PET-OMat-S (machine-learned potential) predicts that CrFePt₂ [Pmm2, orthorhombic] (remark: not the ground state) has an average volume per atom of 13 Å3/atom.
B3PW91 predicts that In₄Ga₂Se₅S [P3m1, trigonal] (+1.2% uniaxial deformation along [1-100]) has a calculated band gap E_g of 1.4 eV.
MACE-MPA-0 (machine-learned potential) predicts that marcasite-type iridium dinitride has an average volume per atom of 9 Å3/atom.
r²SCAN predicts that Pd₅Ni₄ [Immm, orthorhombic] has an electronic DOS in a window of about ±0.2 eV centered on the Fermi energy of 0.921 states/eV per atom, a spin polarization ratio near the Fermi energy of -70.23 % and a maximum site-projected spin moment of 1.010 μ_B.
In the lab, P (Cmce) shows a volume of 19.03 Å³/atom (293 K, diffraction). r2SCAN+D3(BJ) gives elemental phosphorus (P) [R-3m, rhombohedral] an average volume per atom of 26 Å3/atom.
HSE gives ZrMo₃Se₂Te₆ [P3m1, trigonal] (remark: doubtful: it includes the strain energy of another functional's geometry) an enthalpy of formation of -0.5 eV atom⁻¹.
rev-vdW-DF2 gives HfZr₂TaSe₈ [P2/m, monoclinic] (+0.8% uniaxial deformation along [100]) an electronic DOS in a window of about ±0.4 eV centered on the Fermi energy of 0.315 states/eV per atom, an energy difference ΔE with respect to the unstrained lattice of 0.506 meV per atom and an axial stress under uniaxial loading (tensile positive) of 0.880 GPa.
mBEEF gives LaNiGa₃ [I4mm, tetragonal] (+1.5% strain along [001], no Poisson relaxation) an electronic DOS in a window of about ±0.2 eV centered on the Fermi energy of 0.485 states/eV per atom.
HSE06+D3(BJ) predicts that HoSCl [Pmmn, orthorhombic] (+1.5% strain along [001], no Poisson relaxation) has a maximum site-projected spin moment of 3.939 μ_B.
GGA-PBEsol gives La₆GdSe₈ [Fm-3m, cubic] an average volume per atom of 29 Å3/atom.
r2SCANh gives Pb₂S₃ [R-3, rhombohedral] a calculated band gap E_g of 0.7 eV.
PBEsol+DMFT predicts that WRhCoCu [F-43m, cubic] (constrained to the NbRhCoCu lattice) has a long-time d-shell moment in the paramagnet (maximum over sites) of 0.553 μ_B, a max. d-shell μ_inst of 1.544 μ_B and a quasiparticle mass enhancement of 1.524.
GGA-PBEsol gives Y₆Cu₂ZnAg₃ [I4mm, tetragonal] an average volume per atom of 22 Å3/atom.
N12-SX predicts that MgCu₂GeSe₄ [I-4, tetragonal] has a photon energy at which the absorption coefficient reaches 10 μm⁻¹ of 2.048 eV, a reflectivity R(λ = 589 nm) of 32.31 %, an optical constant n at 589 nm of 3.545, an absorption index k at 589 nm of 0.540, an optical constant n at 193 nm of 2.532 and an absorption index k at 193 nm of 1.209.
GGA-PBEsol gives PrCoC₂ [Cc, monoclinic] an electronic DOS in a window of about ±0.2 eV centered on the Fermi energy of 1.718 states/eV per atom, a spin polarization ratio near the Fermi energy of 83.78 % and a maximum site-projected spin moment of 1.783 μ_B.
LDA predicts that Li₂ZnGeS₂Se₂ [Fmm2, orthorhombic] has an enthalpy of formation of -0.8 eV atom⁻¹.
HISS predicts that TiWS2Se2 [P-3m1] (+0.5% biaxial strain in the (0001) plane) has a calculated band gap E_g of 0.0 eV.
r²SCAN gives InAl₄P₄Sb [R3m, rhombohedral] (biaxial ε_∥ = +3%, (0001) plane) an average volume per atom of 24 Å3/atom.
GGA-PBEsol gives Cr8Al [I4/mmm] (+0.5% uniaxial strain along [001]) an electronic DOS in a window of about ±0.2 eV centered on the Fermi energy of 0.738 states/eV per atom, an energy difference ΔE with respect to the unstrained lattice of 0.371 meV per atom and an axial stress under uniaxial loading (tensile positive) of 2.054 GPa.
PET-OMAD-S (machine-learned potential) gives SnHg₄S₅ [P3m1, trigonal] a lowest Γ-point phonon frequency excluding acoustic modes (imaginary reported as negative) of -37.66 cm-1.
PET-OMat-S (machine-learned potential) predicts that MnFe₃PtNi₃ [Imm2, orthorhombic] has an enthalpy of formation of -0.1 eV atom⁻¹.
PET-OMat-S (machine-learned potential) gives Fe₇Sn [I4/mmm, tetragonal] (-1% uniaxial deformation along [001]) an energy difference ΔE with respect to the unstrained lattice of 0.216 meV per atom and an axial stress under uniaxial loading (tensile positive) of -0.602 GPa.
GGA-PBEsol gives Sr₉Cd₄Bi₉ [Pbam, orthorhombic] (biaxial ε_∥ = +1%, (010) plane) an electronic DOS in a window of about ±0.4 eV centered on the Fermi energy of 0.283 states/eV per atom, an energy difference ΔE with respect to the unstrained lattice of 1.295 meV per atom and a ⟨σ_∥⟩ (tension positive) of 0.587 GPa.
r2SCAN+rVV10 predicts that C₁₆H₈N₂ [P-1, triclinic] has a hole effective mass m_h* harmonically averaged over directions of 2.937 mₑ.
GGA-PBEsol predicts that Sc₄ZrAg₅ [P4/mmm, tetragonal] has a bulk modulus K of 97 GPa.
LDA predicts that Ca₂FeTaO₆ [P4/mmm, tetragonal] has an electronic DOS in a window of about ±0.2 eV centered on the Fermi energy of 0.279 states/eV per atom, a spin polarization ratio near the Fermi energy of -49.33 % and a maximum site-projected spin moment of 2.927 μ_B.
PBEsol+DMFT predicts that Ti₂WFe₃ [P4/mmm, tetragonal] has a calculated band gap E_g of 0.0 eV.
MACE-MPA-0+D3(BJ) (machine-learned potential) predicts that Na₂SrSe₂ [P-3m1, trigonal] (biaxial ε_∥ = +2%, (11-20) plane) has an average volume per atom of 28 Å3/atom.
r²SCAN gives Ni₅Cu₄Sn₂Sb [P3m1, trigonal] an electronic DOS in a window of about ±0.4 eV centered on the Fermi energy of 0.535 states/eV per atom.
Experiment gives Ar (solid, Fm-3m) an electron mass of 0.5 m_e (from Wannier series of Xe impurity, impurity exciton spectra). LDA predicts that hcp Ar [P63/mmc] has an average electron effective mass of 0.50 mₑ.
HSE predicts that LuAsSb [P4/nmm] (remark: doubtful) has an electronic DOS in a window of about ±0.2 eV centered on the Fermi energy of 0.564 states/eV per atom.
optB86b-vdW predicts that Ni₅Sn₂ [P4/mmm, tetragonal] (constrained to the Pt₅Sn₂ lattice) has an electronic DOS in a window of about ±0.2 eV centered on the Fermi energy of 0.684 states/eV per atom.